Relaxed structures from a DFT study of Gd on Zn's site in ZnS (F-43m)

They can include metastable forms and reference structures, such as a clean host or a free molecule. Learned potentials proposed many of the starting structures, and made any amorphous part.

A periodic cell (GdS27Zn26, charge +1), relaxed in r2SCAN:
54
Lattice="-8.0852 0 8.0852 0 8.0852 8.0852 -8.0852 8.0852 0" pbc="T T T"
Zn -2.731 2.725 0.027
Zn -5.32 5.32 0.01
Zn -2.775 0.041 2.745
Zn -0.049 2.745 2.725
Zn -2.712 5.396 2.688
Zn -5.344 8.072 2.741
Zn -8.079 5.319 2.765
S -4.057 4.043 4.029
S -6.753 6.74 4.031
S -9.449 9.432 4.036
Zn -5.341 0.041 5.312
Zn -0.04 5.327 5.304
Zn -8.061 2.725 5.357
Zn -2.711 2.708 5.375
Zn -10.78 5.394 5.391
Zn -5.4 5.396 5.372
Zn -8.102 8.091 5.387
Zn -2.738 8.069 5.35
Zn -5.408 10.77 5.391
S -6.746 4.053 6.725
S -9.443 6.737 6.728
S -4.06 6.736 6.728
S -12.135 9.432 6.722
S -6.753 9.426 6.729
S -9.442 12.129 6.729
Zn -5.36 2.746 8.035
Zn -2.783 5.326 8.044
Zn -8.096 5.403 8.075
Zn -10.784 8.091 8.069
Zn -5.412 8.088 8.077
Zn -8.1 10.773 8.072
Gd -8.048 16.023 8.124
S -9.446 4.052 9.426
S -12.138 6.74 9.42
S -6.748 6.733 9.423
S -9.442 9.425 9.42
S -4.065 9.434 9.426
S -12.148 12.106 9.439
S -6.758 12.134 9.414
S -14.71 9.565 9.543
S -9.634 14.644 9.604
Zn -5.408 5.396 10.763
Zn -8.094 8.086 10.76
Zn -10.781 10.771 10.761
Zn -5.406 10.796 10.767
S -9.444 6.737 12.113
S -12.125 9.441 12.13
S -6.747 9.433 12.108
S -14.816 12.104 12.108
S -9.457 12.093 12.143
S -12.135 14.8 12.121
S -14.649 14.644 14.626
S -9.516 9.51 14.744
S -12.114 12.094 14.801

A periodic cell (GdS27Zn26, charge -1), relaxed in r2SCAN with forces of up to 0.20 eV/Å left:
54
Lattice="-8.0852 0 8.0852 0 8.0852 8.0852 -8.0852 8.0852 0" pbc="T T T"
Zn -2.782 0.062 2.741
Zn -8.079 5.327 2.775
S -4.079 4.035 3.999
S -6.755 6.757 3.998
S -9.448 9.445 4.011
Zn -5.33 0.068 5.29
Zn -8.092 2.744 5.349
Zn -2.738 2.681 5.347
Zn -5.449 5.386 5.338
Zn -8.099 8.1 5.369
Zn -0.221 5.574 5.526
Zn -2.053 7.335 6.022
S -6.759 4.045 6.712
S -4.215 6.695 6.722
S -9.453 6.751 6.719
S -12.159 9.448 6.724
S -6.753 9.444 6.701
S -9.472 12.001 6.719
Zn -2.64 5.482 7.935
Zn -5.439 8.098 8.045
Gd -8.13 15.967 8.009
Zn -10.812 2.738 8.073
Zn -5.363 2.783 8.092
Zn -13.381 5.319 8.094
Zn -8.106 5.399 8.066
Zn -10.804 8.1 8.074
Zn -8.109 10.739 8.058
S -9.452 4.036 9.407
S -6.758 6.742 9.399
S -12.177 6.76 9.416
S -4.072 9.44 9.402
S -9.47 9.451 9.413
S -6.768 12.139 9.399
S -12.118 12.174 9.418
S -14.741 9.572 9.526
S -9.625 14.655 9.695
Zn -10.83 5.382 10.703
Zn -8.12 8.096 10.709
Zn -5.425 10.789 10.745
Zn -8.075 2.796 10.826
Zn -5.44 5.364 10.768
Zn -10.897 10.756 10.8
Zn -13.405 8.193 10.853
S -9.457 6.705 11.915
S -6.769 9.436 12.092
S -9.468 12.105 12.123
S -12.139 14.816 12.105
S -12.06 9.394 12.21
S -14.877 12.198 12.18
Zn -13.472 10.772 13.354
Zn -10.791 13.48 13.465
S -14.518 14.65 14.623
S -9.536 9.622 14.711
S -12.125 12.097 14.786

A periodic cell (GdS27Zn26, atomic moments summing to 0.5 μB), relaxed in r2SCAN:
54
Lattice="-8.0852 0 8.0852 0 8.0852 8.0852 -8.0852 8.0852 0" pbc="T T T"
Zn -0.069 2.728 2.746
Zn -5.337 8.056 2.741
S -4.056 4.037 4.023
S -6.753 6.725 4.013
S -9.465 9.392 4.016
Zn -2.755 8.048 5.327
Zn -2.718 2.662 5.351
Zn -5.405 5.402 5.367
Zn -8.1 8.09 5.37
Zn -5.414 10.791 5.377
Zn -8.112 13.425 5.373
S -6.748 4.044 6.716
S -9.442 6.735 6.722
S -4.05 6.723 6.726
S -12.142 9.396 6.697
S -6.752 9.418 6.72
S -9.458 12.074 6.705
Zn -5.33 2.733 8.006
Zn -2.712 5.337 8.045
Gd -8.084 0.333 8.081
Zn -8.104 5.401 8.066
Zn -10.794 8.09 8.064
Zn -5.407 8.09 8.07
Zn -8.093 10.778 8.072
Zn -2.781 10.817 8.121
Zn -5.399 13.425 8.086
S -9.451 4.043 9.421
S -12.148 6.724 9.413
S -6.755 6.729 9.411
S -9.446 9.421 9.414
S -4.051 9.394 9.434
S -12.127 12.134 9.413
S -6.729 12.08 9.438
S -9.489 14.691 9.446
S -14.589 9.684 9.655
Zn -10.783 16.105 10.746
Zn -10.796 5.404 10.765
Zn -5.408 5.39 10.756
Zn -8.098 8.088 10.758
Zn -5.387 10.74 10.783
Zn -10.791 10.79 10.753
Zn -8.084 13.428 10.763
S -9.436 6.723 12.122
S -12.133 9.442 12.12
S -6.736 9.391 12.117
S -14.835 12.135 12.122
S -9.445 12.13 12.095
S -12.136 14.788 12.114
Zn -8.047 10.813 13.39
Zn -10.781 13.467 13.468
Zn -13.502 16.108 13.467
S -9.671 9.669 14.584
S -12.154 12.132 14.804
S -14.794 14.693 14.77

A periodic cell (GdS27Zn26, atomic moments summing to 0.5 μB), relaxed in r2SCAN with forces of up to 0.20 eV/Å left:
54
Lattice="-8.0852 0 8.0852 0 8.0852 8.0852 -8.0852 8.0852 0" pbc="T T T"
Gd -7.858 7.829 0.269
Zn -5.433 7.991 2.577
Zn -2.765 0.05 2.744
Zn -8.014 5.381 2.701
S -4.03 4.066 3.997
S -9.422 9.44 4.027
S -6.735 6.741 4.074
Zn -5.336 0.057 5.303
Zn -2.696 2.731 5.349
Zn -5.38 5.41 5.367
Zn -8.07 8.096 5.391
S -6.724 4.043 6.693
S -9.41 6.735 6.708
S -4.021 6.746 6.704
S -12.101 9.44 6.706
S -6.717 9.435 6.715
S -9.415 12.133 6.712
Zn -5.324 2.774 8.01
Zn -2.763 5.335 8.021
Zn -13.469 5.442 8.114
Zn -8.067 5.393 8.053
Zn -10.722 8.103 8.051
Zn -5.381 8.089 8.059
Zn -8.059 10.777 8.06
S -9.417 4.041 9.397
S -12.022 6.737 9.381
S -6.72 6.731 9.408
S -9.407 9.447 9.406
S -4.019 9.436 9.396
S -12.112 12.112 9.426
S -6.725 12.102 9.402
S -14.666 9.706 9.559
S -9.686 14.629 9.617
Zn -10.739 5.41 10.735
Zn -8.068 8.097 10.742
Zn -5.37 10.795 10.728
Zn -8.111 2.789 10.816
Zn -5.38 5.393 10.761
Zn -10.775 10.764 10.782
S -9.415 6.747 12.098
S -12.146 9.377 12.073
S -6.715 9.448 12.082
S -14.794 12.126 12.125
S -9.411 12.105 12.118
S -12.119 14.812 12.126
Zn -8.101 5.362 13.386
Zn -10.768 8.114 13.431
Zn -13.431 10.769 13.446
Zn -8.074 10.774 13.443
Zn -10.762 13.461 13.463
S -14.664 14.695 14.573
S -9.41 9.43 14.782
S -12.113 12.121 14.818
Zn -10.751 10.784 16.118

A periodic cell (GdS27Zn26, atomic moments summing to 0.5 μB), relaxed in r2SCAN with forces of up to 0.13 eV/Å left:
54
Lattice="-8.0852 0 8.0852 0 8.0852 8.0852 -8.0852 8.0852 0" pbc="T T T"
Gd -8.153 8.062 0.419
Zn -0.075 2.738 2.695
Zn -5.311 8.043 2.742
S -4.058 4.039 4.021
S -6.759 6.726 4.025
S -9.458 9.418 4.042
Zn -2.716 2.699 5.377
Zn -5.399 5.391 5.375
Zn -8.108 8.087 5.387
S -6.755 4.036 6.712
S -9.45 6.726 6.723
S -4.057 6.734 6.719
S -12.145 9.414 6.711
S -6.755 9.422 6.72
S -9.442 12.122 6.712
Zn -5.351 2.742 8.02
Zn -2.786 5.308 8.025
Zn -8.1 5.398 8.073
Zn -10.787 8.088 8.072
Zn -5.416 8.09 8.076
Zn -8.098 10.78 8.07
S -9.461 4.055 9.401
S -12.147 6.72 9.391
S -6.747 6.722 9.421
S -9.448 9.431 9.42
S -4.074 9.434 9.404
S -12.155 12.102 9.432
S -6.741 12.127 9.395
S -14.573 9.65 9.659
S -9.716 14.496 9.699
Zn -10.805 5.395 10.737
Zn -5.401 10.792 10.736
Zn -5.416 5.383 10.784
Zn -8.097 8.086 10.759
Zn -2.777 8.124 10.792
Zn -10.794 10.773 10.782
Zn -8.063 13.354 10.843
S -9.455 6.717 12.084
S -6.735 9.433 12.078
S -14.853 12.115 12.128
S -12.163 14.811 12.138
S -12.118 9.427 12.156
S -9.457 12.077 12.165
Zn -8.108 5.391 13.421
Zn -10.781 8.066 13.431
Zn -5.411 8.092 13.428
Zn -8.073 10.761 13.432
Zn -13.489 10.789 13.467
Zn -10.811 13.465 13.476
S -9.45 9.439 14.704
S -14.824 14.802 14.717
S -12.126 12.092 14.83
Zn -10.734 10.722 16.142
Zn -13.495 13.486 16.099

A periodic cell (GdS27Zn26, charge -1), relaxed in r2SCAN with forces of up to 0.24 eV/Å left:
54
Lattice="-8.0852 0 8.0852 0 8.0852 8.0852 -8.0852 8.0852 0" pbc="T T T"
Gd -7.954 8.057 0.179
Zn -5.972 6.077 0.729
Zn -5.585 7.863 2.427
Zn -5.319 2.697 2.694
Zn -7.986 5.398 2.699
Zn -2.75 0.067 2.762
S -3.989 4.059 4.046
S -9.393 9.453 4.052
S -6.739 6.723 4.152
Zn -5.31 0.045 5.34
Zn -5.349 5.409 5.404
Zn -8.044 8.109 5.433
Zn -10.731 10.823 5.397
S -6.716 4.045 6.704
S -9.391 6.73 6.707
S -4.004 6.764 6.728
S -12.068 9.452 6.733
S -6.681 9.46 6.721
S -9.373 12.16 6.744
Zn -5.284 2.809 8.019
Zn -2.713 5.379 8.048
Zn -8.065 5.399 8.073
Zn -10.686 8.095 8.064
Zn -5.363 8.119 8.081
Zn -8.023 10.789 8.077
S -9.407 4.02 9.394
S -11.871 6.71 9.408
S -6.703 6.742 9.417
S -9.38 9.452 9.421
S -3.988 9.455 9.408
S -12.082 12.157 9.435
S -6.705 12.039 9.474
S -14.65 9.794 9.576
S -9.638 14.682 9.628
Zn -10.683 5.382 10.778
Zn -8.045 8.106 10.771
Zn -10.788 10.741 10.798
Zn -13.449 13.503 10.788
Zn -8.099 2.835 10.856
S -12.203 9.345 11.997
S -9.384 6.751 12.126
S -6.684 9.448 12.117
S -9.436 12.123 12.101
S -12.092 14.827 12.14
S -14.768 12.153 12.153
Zn -8.039 5.404 13.431
Zn -10.828 8.127 13.356
Zn -13.33 10.784 13.442
Zn -8.076 10.82 13.406
Zn -10.787 13.413 13.51
S -14.633 14.722 14.617
S -9.515 9.514 14.676
S -12.175 12.178 14.815
Zn -10.83 10.876 16.058

A periodic cell (GdS27Zn26, charge -1), relaxed in r2SCAN with forces of up to 0.23 eV/Å left:
54
Lattice="-8.0852 0 8.0852 0 8.0852 8.0852 -8.0852 8.0852 0" pbc="T T T"
Zn -5.368 5.398 0.031
Zn -2.808 2.825 0.089
Zn -5.342 2.733 2.698
Zn -0.032 2.797 2.793
Zn -10.758 8.062 2.768
Zn -5.39 8.121 2.753
Zn -8.075 5.278 2.853
S -6.719 6.767 4.05
S -4.007 4.095 4.051
S -9.407 9.451 4.074
Zn -13.372 8.097 5.304
Zn -2.792 8.094 5.334
Zn -2.657 2.747 5.399
Zn -10.68 5.334 5.386
Zn -5.322 5.496 5.405
Zn -8.073 8.093 5.426
Zn -7.78 2.449 5.711
S -12.041 9.426 6.668
S -6.663 4.301 6.763
S -9.44 6.76 6.768
S -3.972 6.761 6.794
S -6.717 9.435 6.771
S -9.406 12.159 6.761
Zn -6.034 2.115 7.421
Gd -8.102 0.188 7.973
Zn -8.05 5.481 8.113
Zn -10.78 8.142 8.094
Zn -5.359 8.097 8.117
Zn -8.074 10.796 8.107
Zn -10.833 13.401 8.191
S -12.147 6.79 9.446
S -9.425 9.453 9.448
S -12.154 12.027 9.4
S -9.43 4.099 9.452
S -6.692 6.761 9.485
S -3.999 9.425 9.486
S -6.714 12.145 9.456
S -9.466 14.664 9.611
S -14.742 9.612 9.682
Zn -13.383 13.414 10.723
Zn -10.778 5.46 10.783
Zn -8.056 8.132 10.764
Zn -10.752 10.899 10.804
S -6.644 9.411 12.039
S -9.425 6.789 12.141
S -12.133 9.481 12.117
S -12.059 14.739 12.124
S -14.799 12.17 12.161
S -9.307 11.983 12.275
Zn -8.098 5.385 13.448
Zn -13.474 10.79 13.485
S -9.792 9.643 14.703
S -14.675 14.708 14.676
S -12.156 12.177 14.826

A periodic cell (GdS27Zn26, atomic moments summing to 0.5 μB), relaxed in r2SCAN with forces of up to 0.15 eV/Å left:
54
Lattice="-8.0852 0 8.0852 0 8.0852 8.0852 -8.0852 8.0852 0" pbc="T T T"
Gd -7.829 7.854 0.238
Zn -5.457 8.002 2.607
Zn -2.75 0.083 2.749
Zn -5.382 2.736 2.685
Zn -8.007 5.439 2.7
S -4.029 4.085 4.031
S -9.417 9.466 4.05
S -6.735 6.756 4.119
Zn -5.312 0.08 5.312
Zn -8.082 2.73 5.392
Zn -2.688 2.749 5.378
Zn -10.752 5.404 5.397
Zn -5.371 5.431 5.406
Zn -8.068 8.122 5.418
S -6.727 4.075 6.728
S -9.412 6.764 6.737
S -4.021 6.779 6.733
S -12.101 9.467 6.734
S -6.719 9.469 6.738
S -9.415 12.159 6.739
Zn -5.325 2.806 8.039
Zn -2.758 5.372 8.049
Zn -10.759 2.732 8.074
Zn -13.448 5.437 8.132
Zn -8.066 5.433 8.086
Zn -10.731 8.125 8.081
Zn -5.381 8.126 8.084
Zn -8.064 10.802 8.09
S -9.42 4.075 9.427
S -12.034 6.757 9.411
S -6.718 6.768 9.437
S -9.413 9.469 9.432
S -4.029 9.471 9.429
S -12.104 12.142 9.448
S -6.722 12.128 9.424
S -14.665 9.725 9.573
S -9.666 14.683 9.607
Zn -8.113 2.807 10.832
Zn -10.744 5.437 10.777
Zn -5.376 5.424 10.779
Zn -8.07 8.13 10.776
Zn -10.769 10.795 10.81
S -9.415 6.777 12.13
S -12.144 9.398 12.083
S -6.721 9.472 12.124
S -14.787 12.141 12.135
S -9.4 12.143 12.132
S -12.101 14.839 12.131
Zn -8.104 5.369 13.395
Zn -10.774 8.149 13.458
Zn -13.423 10.786 13.461
S -14.63 14.686 14.566
S -9.424 9.467 14.814
S -12.101 12.137 14.827

A periodic cell (GdS64Zn63, charge +1), relaxed in r2SCAN:
128
Lattice="-10.7802 0 10.7802 0 10.7802 10.7802 -10.7802 10.7802 0" pbc="T T T"
Zn -2.756 2.755 0.034
Zn -5.382 5.38 0.016
Zn -7.997 7.997 0.021
Zn -5.397 2.699 2.703
Zn -8.079 5.381 2.702
Zn -2.699 5.398 2.703
Zn -5.381 8.078 2.702
Zn -2.776 0.017 2.78
Zn -0.026 2.761 2.771
Zn -10.762 7.997 2.784
Zn -8.012 10.758 2.77
S -4.042 4.04 4.044
S -6.738 6.735 4.043
S -9.433 9.426 4.046
S -12.131 12.121 4.049
Zn -5.389 0.013 5.391
Zn -8.078 2.699 5.385
Zn -2.701 2.7 5.399
Zn -10.765 5.38 5.399
Zn -5.39 5.39 5.391
Zn -0.014 5.385 5.387
Zn -13.476 8.079 5.408
Zn -8.079 8.078 5.399
Zn -2.7 8.079 5.384
Zn -10.781 10.777 5.404
Zn -5.386 10.764 5.395
Zn -8.083 13.473 5.405
S -6.737 4.04 6.739
S -9.431 6.736 6.741
S -4.042 6.735 6.739
S -12.127 9.427 6.741
S -6.739 9.428 6.741
S -14.819 12.124 6.742
S -9.433 12.122 6.74
S -12.128 14.817 6.742
Zn -8.001 0.017 8.006
Zn -10.749 2.755 8.026
Zn -0.019 7.998 8.003
Zn -2.754 10.752 8.028
Zn -5.382 2.7 8.08
Zn -13.473 5.396 8.089
Zn -8.079 5.397 8.081
Zn -2.701 5.382 8.08
Zn -16.154 8.079 8.086
Zn -10.778 8.086 8.09
Zn -5.397 8.079 8.081
Zn -13.472 10.779 8.089
Zn -8.087 10.777 8.089
Zn -10.781 13.471 8.089
Zn -5.397 13.471 8.088
Zn -8.082 16.151 8.085
S -9.427 4.043 9.435
S -12.126 6.733 9.435
S -6.738 6.737 9.434
S -14.82 9.427 9.434
S -9.432 9.429 9.435
S -4.044 9.424 9.438
S -17.512 12.122 9.431
S -12.126 12.123 9.435
S -6.737 12.122 9.436
S -14.819 14.817 9.433
S -9.432 14.818 9.435
S -12.128 17.511 9.434
Zn -8.011 2.761 10.756
Zn -10.778 5.4 10.783
Zn -5.393 5.384 10.767
Zn -2.779 7.998 10.762
Zn -13.471 8.086 10.783
Zn -8.087 8.086 10.781
Zn -16.157 10.777 10.78
Zn -10.78 10.778 10.781
Zn -5.402 10.777 10.784
Zn -13.472 13.471 10.78
Zn -8.087 13.47 10.783
Zn -10.78 16.158 10.782
Gd -10.765 21.508 10.797
S -12.126 4.043 12.135
S -14.82 6.736 12.13
S -9.431 6.734 12.13
S -17.515 9.426 12.129
S -12.126 9.429 12.129
S -6.737 9.427 12.131
S -14.821 12.122 12.129
S -9.432 12.123 12.129
S -4.045 12.12 12.135
S -17.492 14.839 12.144
S -12.126 14.818 12.129
S -6.739 14.816 12.131
S -14.853 17.478 12.146
S -9.431 17.512 12.131
S -20.069 12.269 12.272
S -12.293 20.045 12.295
Zn -8.084 5.399 13.477
Zn -10.78 8.086 13.474
Zn -5.403 8.079 13.478
Zn -13.471 10.777 13.474
Zn -8.088 10.779 13.474
Zn -16.156 13.472 13.478
Zn -10.779 13.47 13.474
Zn -13.476 16.151 13.48
S -12.127 6.737 14.823
S -14.82 9.428 14.822
S -9.431 9.427 14.825
S -12.125 12.122 14.824
S -6.739 12.124 14.822
S -20.197 14.839 14.849
S -14.821 14.815 14.829
S -9.431 14.816 14.822
S -17.514 17.509 14.827
S -17.489 12.135 14.852
S -12.142 17.476 14.86
S -14.852 20.189 14.857
Zn -8.083 8.08 16.158
Zn -10.778 10.777 16.16
Zn -13.473 13.47 16.164
Zn -16.169 16.166 16.172
S -12.124 9.424 17.518
S -14.839 12.13 17.503
S -9.426 12.12 17.517
S -17.512 14.816 17.521
S -12.136 14.833 17.503
S -20.195 17.478 17.489
S -14.821 17.506 17.521
S -17.485 20.189 17.49
S -12.25 12.252 20.093
S -20.046 20.045 20.051
S -14.839 14.833 20.206
S -17.481 17.476 20.2

A periodic cell (GdS64Zn63, charge -1), relaxed in r2SCAN:
128
Lattice="-10.7802 0 10.7802 0 10.7802 10.7802 -10.7802 10.7802 0" pbc="T T T"
Gd -10.681 10.73 0.191
Zn -8.688 8.744 0.7
Zn -8.326 10.527 2.413
Zn -8.052 5.358 2.695
Zn -2.707 5.393 2.686
Zn -10.719 8.074 2.707
Zn -2.798 0.034 2.772
Zn -0.059 2.84 2.79
S -4.042 4.036 4.042
S -6.727 6.732 4.047
S -12.132 12.131 4.046
S -9.471 9.404 4.159
Zn -5.402 0.006 5.4
Zn -2.702 2.7 5.397
Zn -5.391 5.39 5.387
Zn -0.006 5.406 5.408
Zn -8.079 8.073 5.415
Zn -2.697 8.082 5.386
Zn -10.79 10.783 5.437
S -6.734 4.037 6.736
S -9.442 6.722 6.739
S -4.041 6.731 6.739
S -12.148 9.423 6.743
S -6.734 9.433 6.739
S -14.823 12.13 6.737
S -9.433 12.139 6.742
S -12.133 14.821 6.74
Zn -8.087 5.395 8.068
Zn -2.695 5.389 8.086
Zn -10.786 8.082 8.079
Zn -5.396 8.088 8.071
Zn -13.479 10.773 8.084
Zn -8.089 10.78 8.077
Zn -16.171 13.472 8.085
Zn -10.773 13.482 8.088
S -9.442 4.056 9.403
S -12.136 6.732 9.42
S -6.741 6.737 9.423
S -14.812 9.415 9.393
S -9.437 9.429 9.428
S -4.053 9.44 9.415
S -17.517 12.121 9.432
S -12.13 12.127 9.425
S -6.744 12.129 9.423
S -14.821 14.819 9.426
S -9.429 14.822 9.415
S -12.128 17.523 9.428
Zn -8.005 2.801 10.728
Zn -2.778 8.026 10.746
Zn -10.79 5.396 10.767
Zn -5.387 5.391 10.767
Zn -13.494 8.085 10.772
Zn -8.09 8.084 10.773
Zn -16.116 10.771 10.761
Zn -10.788 10.781 10.776
Zn -5.403 10.788 10.769
Zn -13.471 13.477 10.784
Zn -8.092 13.488 10.774
Zn -10.771 16.157 10.771
S -12.157 4.054 12.108
S -14.806 6.695 12.103
S -9.439 6.733 12.121
S -17.286 9.393 12.132
S -12.134 9.427 12.119
S -6.741 9.432 12.122
S -14.81 12.143 12.123
S -9.435 12.126 12.12
S -4.049 12.136 12.115
S -12.135 14.82 12.123
S -6.719 14.813 12.108
S -17.481 14.859 12.134
S -14.854 17.489 12.134
S -9.449 17.409 12.173
S -20.085 12.492 12.288
S -12.381 20.047 12.312
Zn -8.088 5.392 13.474
Zn -16.089 8.045 13.493
Zn -10.79 8.087 13.47
Zn -5.4 8.083 13.476
Zn -13.484 10.779 13.469
Zn -8.091 10.785 13.472
Zn -16.229 13.409 13.493
Zn -10.782 13.481 13.47
Zn -5.397 13.488 13.463
Zn -13.484 16.154 13.486
S -17.619 12.035 14.731
S -12.132 6.731 14.817
S -14.8 9.432 14.844
S -9.436 9.429 14.816
S -12.132 12.13 14.814
S -6.736 12.13 14.814
S -14.859 14.801 14.799
S -9.431 14.814 14.825
S -17.523 17.517 14.819
S -12.151 17.5 14.832
S -20.204 14.872 14.875
S -14.866 20.202 14.861
Zn -16.239 10.796 16.092
Zn -18.837 13.425 16.119
Zn -13.501 13.48 16.147
Zn -10.791 16.177 16.148
Zn -8.088 8.086 16.174
Zn -10.787 10.785 16.159
Zn -8.086 13.482 16.159
Zn -16.178 16.153 16.17
Zn -13.485 18.844 16.176
S -12.148 9.439 17.498
S -14.886 12.132 17.455
S -9.436 12.143 17.495
S -17.545 14.806 17.487
S -12.154 14.842 17.48
S -20.204 17.492 17.497
S -14.845 17.514 17.506
S -17.491 20.2 17.494
Zn -10.799 8.051 18.786
Zn -13.543 10.793 18.783
Zn -8.045 10.794 18.789
Zn -16.193 13.49 18.834
Zn -10.789 13.521 18.802
Zn -13.499 16.179 18.846
Zn -18.807 16.208 18.896
Zn -16.229 18.799 18.911
S -20.116 20.111 19.98
S -12.237 12.219 20.073
S -14.858 14.839 20.184
S -17.588 17.563 20.253
Zn -13.524 13.517 21.521
Zn -16.232 16.227 21.485

A periodic cell (GdS64Zn63, atomic moments summing to 0.6 μB), relaxed in r2SCAN:
128
Lattice="-10.7802 0 10.7802 0 10.7802 10.7802 -10.7802 10.7802 0" pbc="T T T"
Zn -5.403 5.394 0.012
Zn -2.699 5.388 2.7
Zn -5.387 8.074 2.698
Zn -7.996 10.735 2.784
Zn -10.816 13.526 2.792
S -4.042 4.031 4.043
S -6.738 6.726 4.043
S -9.434 9.416 4.042
S -12.141 12.103 4.052
Zn -10.77 5.395 5.378
Zn -5.39 5.384 5.391
Zn -0.009 5.396 5.406
Zn -13.478 8.082 5.395
Zn -8.083 8.074 5.393
Zn -2.696 8.074 5.388
Zn -10.779 10.773 5.397
Zn -5.389 10.759 5.391
Zn -13.485 13.459 5.396
Zn -8.084 13.476 5.398
S -6.737 4.031 6.739
S -9.43 6.73 6.74
S -4.041 6.726 6.739
S -12.125 9.422 6.74
S -6.738 9.42 6.74
S -14.82 12.111 6.739
S -9.429 12.119 6.737
S -12.129 14.805 6.734
Zn -2.779 10.732 8.002
Zn -13.476 5.39 8.085
Zn -8.08 5.388 8.082
Zn -16.165 8.082 8.083
Zn -10.779 8.08 8.087
Zn -5.393 8.073 8.084
Zn -13.472 10.774 8.088
Zn -8.085 10.775 8.086
Zn -16.164 13.459 8.074
Zn -10.78 13.467 8.085
Zn -5.396 13.475 8.086
Zn -13.481 16.146 8.078
Zn -8.085 16.165 8.086
Zn -10.791 18.802 8.063
S -9.431 4.028 9.433
S -12.127 6.727 9.434
S -6.738 6.73 9.432
S -14.819 9.422 9.435
S -9.431 9.424 9.434
S -4.042 9.414 9.436
S -17.508 12.103 9.419
S -12.126 12.118 9.434
S -6.735 12.118 9.431
S -14.826 14.805 9.43
S -9.429 14.81 9.431
S -12.133 17.483 9.427
Zn -18.767 13.527 10.744
Gd -10.775 0.341 10.786
Zn -10.78 5.39 10.781
Zn -5.374 5.395 10.77
Zn -13.473 8.08 10.781
Zn -8.086 8.079 10.78
Zn -16.163 10.773 10.781
Zn -10.78 10.774 10.781
Zn -5.396 10.773 10.78
Zn -13.475 13.467 10.78
Zn -8.084 13.467 10.781
Zn -2.79 13.525 10.818
Zn -10.78 16.151 10.781
Zn -13.498 18.8 10.768
Zn -8.06 18.8 10.794
S -12.127 4.029 12.13
S -14.821 6.73 12.131
S -9.432 6.727 12.128
S -17.517 9.416 12.127
S -12.127 9.424 12.129
S -6.739 9.422 12.127
S -14.823 12.119 12.131
S -9.433 12.119 12.128
S -4.051 12.103 12.143
S -12.129 14.81 12.131
S -6.733 14.805 12.132
S -17.477 14.855 12.134
S -14.836 17.501 12.139
S -9.426 17.483 12.136
S -12.174 20.09 12.172
S -19.96 12.362 12.38
Zn -10.78 8.08 13.475
Zn -13.474 10.775 13.475
Zn -8.088 10.774 13.473
Zn -16.162 13.476 13.476
Zn -10.78 13.467 13.476
Zn -5.396 13.459 13.487
Zn -8.079 16.146 13.483
Zn -18.863 16.171 13.477
Zn -13.474 16.165 13.476
Zn -10.768 18.802 13.499
Zn -16.174 18.863 13.479
Zn -13.472 21.523 13.473
S -12.128 6.73 14.823
S -14.82 9.42 14.822
S -9.434 9.422 14.822
S -12.129 12.118 14.826
S -6.738 12.111 14.823
S -14.821 14.82 14.824
S -9.43 14.805 14.828
S -17.516 17.513 14.825
S -12.136 17.501 14.838
S -14.829 20.204 14.831
S -17.48 12.135 14.861
S -20.206 14.854 14.863
Zn -10.781 10.773 16.165
Zn -13.475 13.475 16.165
Zn -8.075 13.459 16.166
Zn -16.17 16.169 16.171
Zn -18.862 18.863 16.167
Zn -16.17 21.554 16.171
S -12.124 9.415 17.52
S -14.855 12.133 17.485
S -9.418 12.102 17.51
S -17.517 14.82 17.52
S -12.132 14.853 17.482
S -20.201 17.502 17.505
S -14.822 17.513 17.518
S -17.509 20.204 17.512
Zn -10.743 13.525 18.772
Zn -18.868 21.523 18.868
S -12.374 12.356 19.968
S -14.86 14.853 20.209
S -17.502 17.5 20.204
S -20.166 20.091 20.17

A periodic cell (GdS27Zn26, charge +1), relaxed in HSE06:
54
Lattice="-8.0852 0 8.0852 0 8.0852 8.0852 -8.0852 8.0852 0" pbc="T T T"
Zn -2.731 2.725 0.027
Zn -5.32 5.32 0.01
Zn -2.775 0.041 2.745
Zn -0.049 2.745 2.725
Zn -2.712 5.396 2.688
Zn -5.344 8.072 2.741
Zn -8.079 5.319 2.765
S -4.057 4.043 4.029
S -6.753 6.74 4.031
S -9.449 9.432 4.036
Zn -5.341 0.041 5.312
Zn -0.04 5.327 5.304
Zn -8.061 2.725 5.357
Zn -2.711 2.708 5.375
Zn -10.78 5.394 5.391
Zn -5.4 5.396 5.372
Zn -8.102 8.091 5.387
Zn -2.738 8.069 5.35
Zn -5.408 10.77 5.391
S -6.746 4.053 6.725
S -9.443 6.737 6.728
S -4.06 6.736 6.728
S -12.135 9.432 6.722
S -6.753 9.426 6.729
S -9.442 12.129 6.729
Zn -5.36 2.746 8.035
Zn -2.783 5.326 8.044
Zn -8.096 5.403 8.075
Zn -10.784 8.091 8.069
Zn -5.412 8.088 8.077
Zn -8.1 10.773 8.072
Gd -8.048 16.023 8.124
S -9.446 4.052 9.426
S -12.138 6.74 9.42
S -6.748 6.733 9.423
S -9.442 9.425 9.42
S -4.065 9.434 9.426
S -12.148 12.106 9.439
S -6.758 12.134 9.414
S -14.71 9.565 9.543
S -9.634 14.644 9.604
Zn -5.408 5.396 10.763
Zn -8.094 8.086 10.76
Zn -10.781 10.771 10.761
Zn -5.406 10.796 10.767
S -9.444 6.737 12.113
S -12.125 9.441 12.13
S -6.747 9.433 12.108
S -14.816 12.104 12.108
S -9.457 12.093 12.143
S -12.135 14.8 12.121
S -14.649 14.644 14.626
S -9.516 9.51 14.744
S -12.114 12.094 14.801
